Li3Lu3Se5S (space group Cm) / PET-MAD-S 1.6 (machine-learned potential) / enthalpy of formation: -1.95 eV per atom
RaIrPtSe₂O₄ (space group C2) / DFT (PBEsol) / enthalpy of formation: -0.85 eV per atom
Ru3Pd4 (space group C2/m) / r2SCAN+SOC (remark: doubtful: it includes the strain energy of another functional's geometry) / enthalpy of formation: 0.15 eV per atom
Ni3Ti-type ZrPd₃ / rev-vdW-DF2 (remark: doubtful: it includes the strain energy of another functional's geometry) / enthalpy of formation: -0.85 eV per atom [observed: formation enthalpy -338 kJ/mol, or -0.875 eV per atom]